First-principles data

Task: estimate the LDA result for an ultrathin sheet of Si2Se (Cmcm) (2 ML).
Answer: calculated band gap 0.00 eV

Q: What does PBEsol give for Pd8SnPb3 (Pm)?
A: The calculated band gap is 0.00 eV.

Task: estimate the LDA result for an ultrathin sheet of Ni2BiS (Pmma) (layer count 1).
Answer: calculated band gap 0.00 eV

Task: estimate the HSE06 result for a (110)-oriented MnFe2B surface (I-4) (11.8 Å thick layer).
Answer: calculated band gap 0.00 eV

Q: What does HSE06 give for the (010) surface of InGa3N3As (Cm) (8.7 Å film)?
A: The calculated band gap is 1.07 eV.

Task: estimate the HSE06 result for the (10-10) surface of La2CrAl3 (P63/mmc) (4.9 Å film).
Answer: calculated band gap 0.00 eV

Q: What does HSE06 give for a (101)-oriented Nb5VW4 surface (P4/mmm) (12.5 Å thick layer)?
A: The calculated band gap is 0.00 eV.

Task: estimate the PBEsol result for CaSc4Pd5 (P4/mmm).
Answer: calculated band gap 0.00 eV

Q: What does BEEF-vdW give for a (100)-oriented dititanium carbide surface (Pnma) (14.9 Å thick layer)?
A: The calculated band gap is 0.00 eV.

Task: estimate the PBEsol+DMFT result for a slab model of the (0001) surface of iron (thickness ≈ 8 Å, Ag substituted for the outermost Fe).
Answer: calculated band gap 0.00 eV

Q: What does HSE06 give for a (110) film of MgCo3Al2 (about 8 Å thick, with In for the outermost Al)?
A: The calculated band gap is 0.00 eV.

Task: estimate the HSE06 result for a slab model of the (11-20) surface of LaAuCu2 (≈9-Å-thick layer with the outermost Au substituted by Pt, indices in the ordered crystal's lattice basis).
Answer: calculated band gap 0.00 eV

Q: What does HSE06 give for a (110)-oriented Zr4FeGa surface (P4/mcc) (9.1 Å thick layer)?
A: The calculated band gap is 0.00 eV.

Task: estimate the HSE06 result for a (001)-oriented SnGe2 surface (Cmcm) (13.7 Å thick hydrogen-passivated film).
Answer: calculated band gap 0.00 eV

Task: estimate the HSE06 result for a (100)-oriented CeCoGe3 surface (I4mm) (10.6 Å thick layer).
Answer: calculated band gap 0.00 eV
Experiment gives bulk CeCoGe3 (BaNiSn3 type, I4mm) a band gap of 0 eV (a metal, no gap).

Task: estimate the HSE06 result for a (100)-oriented W2Mo8Cr surface (C2/m) (22.9 Å thick layer).
Answer: calculated band gap 0.00 eV

Task: estimate the EV93 result for an ultrathin sheet of IrSF (P3m1) (layer count 1).
Answer: calculated band gap 2.03 eV

Task: estimate the HSE06 result for a slab model of the (101) surface of Hf5AlPb2 (thickness ≈ 7 Å, Sn substituted for the outermost Pb).
Answer: calculated band gap 0.00 eV

Q: What does HSE12s give for a (010)-oriented Sr3Pd2Sn3 surface (C2/m) (4.7 Å thick layer)?
A: The calculated band gap is 0.00 eV.

Q: What does HSE06 give for the (311) surface of L12 Pt3Ag (Pm-3m) (5.9 Å film)?
A: The calculated band gap is 0.00 eV.

Q: What does HSE06 give for tungsten diarsenide (Cmc21)?
A: The calculated band gap is 0.00 eV.

Task: estimate the HSE06 result for a (100)-oriented VAlO3 surface (P21/m) (19.6 Å thick layer) (remark: not the ground state).
Answer: calculated band gap 2.64 eV

Task: estimate the BLYP+U+SOC result for triuranium octoxide (P-31m) (remark: doubtful).
Answer: calculated band gap 0.00 eV
When U3O8 (Amm2) is measured, the band gap is 1.89 eV (film, UV-vis spectroscopy).

Task: estimate the r2SCAN result for a slab model of the (001) surface of CaPdIn2 (thickness ≈ 8 Å, Al substituted for the outermost In).
Answer: calculated band gap 0.00 eV

Task: estimate the r2SCAN result for the (001) surface of La2Au (Pnma) (9.4 Å film).
Answer: calculated band gap 0.00 eV

Q: What does HSE06 give for a (110)-oriented AgCu5 surface (Amm2) (5.5 Å thick layer)?
A: The calculated band gap is 0.00 eV.

Task: estimate the PBEsol result for the (010) surface of Mg2Y3Au3In (Amm2) (13.0 Å film).
Answer: calculated band gap 0.00 eV

Task: estimate the HSE06 result for a slab model of the (010) surface of Ca2PdAu (with a thickness of about 9 Å, orientation given in the ordered crystal's own axes).
Answer: calculated band gap 0.00 eV

Task: estimate the PBEsol result for a (10-11) film of Ti4Mo3 (about 11 Å thick ({433} on the underlying cubic axes), with Ta for the outermost Ti).
Answer: calculated band gap 0.00 eV

Q: What does HSE06 give for the (001) surface of Sr2CrN3 (P-1) (18.1 Å film)?
A: The calculated band gap is 2.11 eV.

Task: estimate the HISS result for lead metastannate (R-3c).
Answer: calculated band gap 3.72 eV
Experimentally, PbSnO3 (Fd-3m) has a band gap of 2.8 eV (powder, UV-vis diffuse reflectance).

Q: What does PBEsol give for a (010)-oriented Ti2WCu4Al surface (P21/m) (6.7 Å thick layer)?
A: The calculated band gap is 0.00 eV.